| compound | symmetry | system | theory | calculated smallest direct gap [eV] | experiment |
|---|---|---|---|---|---|
| BN | P-6m2 | +2% biaxial strain in the (0001) plane | r2SCAN+rVV10 | 4.914 | BN (hexagonal (layered), P63/mmc): smallest direct gap = 6.42 eV (film, 300 K, photocurrent excitation spectroscopy) |
| ordered In0.5Ga0.5N | P3m1 | - | PBE0@PBE | 1.914 | In0.5Ga0.5N (alloy, wurtzite, P63mc): band gap = 1.75 eV (film, 295 K, optical absorption) |
| anatase TiO2 | I4_1/amd | - | HSE06 | 4.019 | smallest direct gap = 3.5 eV (anatase) |
| 4H-SiC | - | - | GW (G₀W₀@PBE) | 4.275 | SiC (3C, F-43m): smallest direct gap = 6.0 eV (298 K) |